Benchmark for C5H11CuNO7S (P21)

Volume
- lab: 9.38 Å³/atom (293 K, diffraction)
- calculated, r²SCAN+rVV10: 8.95 Å³/atom